DFT results

compound	space group	system	theory	remark	result	measured
MnNiP2O8	P2_1/m	-	r2SCAN	-	computed E_CBM − E_VBM over the mesh k-points only (may exceed the true Eg, taken as 0 if below 0.1 eV) 0.47 eV	-
InGaAsSb	Pmm2	-2.4% biaxial strain parallel to (100)	PBEsol	-	first-shell In bond distance (max.) 2.755 Å; strain component in the direction normal to (100) 1.955 %	-
InGa4N5	R3m	-3% biaxial strain in the (0001) plane	LDA	-	cell volume per atom 11.3 Å³ per atom	-
Tl2Cu2SnS4	Ibam	+1.2% biaxial strain parallel to (100)	PBEsol	-	energy relative to the unstrained structure 0.562 meV/atom; average in-plane stress (tensile positive) 0.409 GPa	-
4H-SiC	-	initial symmetry P63mc	PBEsol	-	ΔHf -0.27 eV atom⁻¹	formation enthalpy -66.6 kJ/mol (4H)
rutile MgF2	P4_2/mnm	-	PBEsol	-	static dielectric constant κ 5.3	static permittivity 5 (bulk value)
In2SbBi	P4mm	-	PBE+D3	-	density of states within about 0.2 eV of the Fermi energy 0.256 states/eV per atom; mean Fermi velocity ⟨vF⟩ 6.621 10⁵ m/s	-
SnSi3O8	C2/m	-	HSE06@PBE	-	computed bandgap energy 5.02 eV	-
CdZnO2	R-3m	-	MACE-MPA-0 (machine-learned potential)	-	ΔHf -1.26 eV atom⁻¹	-
InGaNAs	R3m	-	SCAN	-	computed bandgap energy 0.00 eV	-
AgScBr4	R-3m	-	PET-MAD-S 1.6 (machine-learned potential)	doubtful: it includes the strain energy of another functional's geometry	ΔHf -1.19 eV atom⁻¹	-
Li2FCl	P4/mmm	-	LDA	doubtful	reciprocal of the direction-averaged inverse hole effective mass 0.858 m₀	-
LaRh3B	Pm-3m	+1.5% uniaxial strain along [001]	PBEsol	-	density 10.03 g/cm³; mean nearest-neighbour (NN) spacing 2.286 Å; shortest bond length from B to its first coordination sphere 2.104 Å; first-shell B bond distance (max.) 2.144 Å; average transverse strain -0.384 %	-
SbGaAl6N8	Pm	-	PBE+D3(BJ)	doubtful: it includes the strain energy of another functional's geometry	ΔHf -0.99 eV atom⁻¹	-
HfNbTi2O8	Cmm2	-	PBEsol	-	first-shell O bond distance (max.) 2.068 Å	-
GaBAsSb	Pmm2	uniaxial strain ∥ [100]: +3%	RPBE	-	computed bandgap energy 0.00 eV	-
Sc2In3AlN6	Pmm2	under 4 GPa pressure	AM05	-	electron band mass 0.15 m₀	-
TiSi2O6	C2	-	r2SCAN	-	computed bandgap energy 4.77 eV	-
LiPO3	R3m	-	PBE+D3	-	cell volume per atom 13.9 Å³ per atom	LiPO3 (P21/c): volume 11.91 Å³/atom (diffraction)
Sn3SSe5	-	sheet	PBE	-	reciprocal of the direction-averaged inverse hole effective mass 0.409 m₀	-
CuGaSeTe	P-3m1	-	PBE+D3(BJ)	-	density of states within about 0.2 eV of the Fermi energy 0.610 states/eV per atom	-
K2InBO4	F-43m	-	MS2	doubtful	reciprocal of the direction-averaged inverse hole effective mass 3.581 m₀	-
B4 MgSe	-	-	PBEsol	-	cell volume per atom 26.1 Å³ per atom	-
Sr2RuSnO6	C2/m	+3% [001] uniaxial strain, lateral dimensions fixed	PBE	doubtful	energy relative to the unstrained structure 8.919 meV/atom	-
NbMoS4	P-6m2	+3% biaxial strain in the (0001) plane	r²SCAN+D3(BJ)-ATM	-	frequency of the lowest Γ-point optical mode (negative values denote imaginary frequencies) 24.23 1/cm	-
CdN2	Pna2_1	-	PBEsol	-	cell volume per atom 11.9 Å³ per atom	-
SiGe	R3m	-	MACE-MPA-0 (machine-learned potential)	-	cell volume per atom 21.8 Å³ per atom	-
orthorhombic NiGe	Pnma	uniaxial strain ∥ [001]: -1%	LDA	-	cell volume per atom 12.7 Å³ per atom	unstrained NiGe (Pnma): volume 13.40 Å³/atom (diffraction)
Cs2RbInF6	Fm-3m	uniaxial strain ∥ [111]: -1.5%	PBEsol	-	cell volume per atom 20.9 Å³ per atom	-
W3TaS4Se4	P3m1	-	PBE	-	density of states within about 0.4 eV of the Fermi energy 0.193 states/eV per atom	-
LuAgPF	R3m	-	PBE+D3(BJ)	-	computed smallest valence-to-conduction band gap at the same k-point 0.706 eV	-
Ti4Si3Ge	Cmmm	strained +3.6% in shear between [010] and [001]	r2SCAN	-	density of states within about 0.2 eV of the Fermi energy 0.489 states/eV per atom	-